How well do first-principles methods describe TiFeSi2 (Pbam)?

Volume: calculated: DFT-r2SCAN 12.8 Å³/atom | expt.: 13.05 Å³/atom (diffraction)